formula, symmetry, case, method, remark, result, experimental value
AlCu, P6/mmm, uniaxial strain ε = +2.4% along [1-100], HSEsol, -, lowest optical phonon at the zone centre (negative if imaginary) 75.70 cm⁻¹, -
Li3Na3Po2Te, Imm2, -, optB86b-vdW, doubtful: it includes the strain energy of another functional's geometry, formation energy -0.85 eV/atom, -
La2Cr4Si3GeC2, I4mm, -, PBEsol+DMFT, -, largest lasting moment of a d shell in the paramagnet 0.951 μB; largest instantaneous moment of a d shell 2.135 μB; mass enhancement of the quasiparticles 1.984, -
AlAuLiY, F-43m, -, SCAN, -, volume 18.2 Å³/atom, -
Al2NiRu, Cmmm, -, MACE-MPA-0 (machine-learned potential), -, shear modulus (Hill average) 103.0 GPa; Young's modulus (Hill average) 260.6 GPa; Poisson's ratio (Hill average) 0.266; longitudinal speed of sound in a polycrystal 6.843 km/s; transverse speed of sound in a polycrystal 3.866 km/s; elastic Debye temperature 546.2 K, -
PbCd4Te5, Imm2, -, DFT-r2SCAN, -, formation energy -0.49 eV/atom, -
PtS2, P63mc, -, PBEsol on HSE06 bands+SOC, -, "hole mobility at 300 K (in the basal plane) 40.44 cm²/(V s); hole mobility at 300 K (along c) 43.80 cm²/(V s); hole mobility at 300 K (in the strained plane, on average) 40.44 cm²/(V s); hole mobility at 300 K (normal to the strained plane) 43.80 cm²/(V s)", -
LaAgAu2, I4/mmm, -, vdW-DF-C09, -, formation energy -0.51 eV/atom, -
chalcopyrite AgGaSe2, -, -, DFT-r2SCAN, -, volume 24.9 Å³/atom, volume 24.42 Å³/atom (diffraction)
La2NNiPt, P4/mmm, -, optB86b-vdW, -, volume 19.5 Å³/atom, -
NbS3TeW, P3m1, -, HSE06+D3(BJ), -, elastic constant C33 101.5 GPa; elastic constant C44 18.37 GPa; Poisson's ratio (Hill average) 0.237, -
S3Zr, P21/m, uniaxial strain ε = +2.25% along [100], r2SCAN+D3(BJ), -, lattice constant a 5.250 Å; lattice constant b 3.623 Å; lattice constant c 8.947 Å; density 3.688 g/cm³; mean distance to the nearest neighbour 2.329 Å; shortest distance from Zr to its first shell of neighbours 2.598 Å, "S3Zr (P21/m): a = 5.134, b = 3.636, c = 9.003 Å (powder XRD, on the paper's own axes); unstrained S3Zr (P21/m): density 3.82 g/cm³"
As4GeMg2Sn, I-4, -, PET-MAD-S 1.6 (machine-learned potential), -, elastic constant C44 35.23 GPa; Poisson's ratio (Hill average) 0.298; longitudinal speed of sound in a polycrystal 4.528 km/s; transverse speed of sound in a polycrystal 2.427 km/s; elastic Debye temperature 271.4 K, -
Co4NiSc5, P4/mmm, uniaxial strain ε = +1.6% along [100], rMS-RPBEl, -, net magnetic moment 0.14 μB/atom, -
As4GeHg2Si, I-42m, -, PET-MAD-S 1.6 (machine-learned potential), -, shear modulus (Hill average) 28.38 GPa; Young's modulus (Hill average) 74.38 GPa; elastic constant C11 87.48 GPa; elastic constant C12 53.09 GPa; elastic constant C13 52.38 GPa; elastic constant C33 97.91 GPa, -
rhombohedral Al4C3, R-3m, uniaxial strain ε = +2.4% along [11-20], DFT-PBEsol, -, volume 11.6 Å³/atom, unstrained Al4C3 (R-3m): volume 11.42 Å³/atom (diffraction)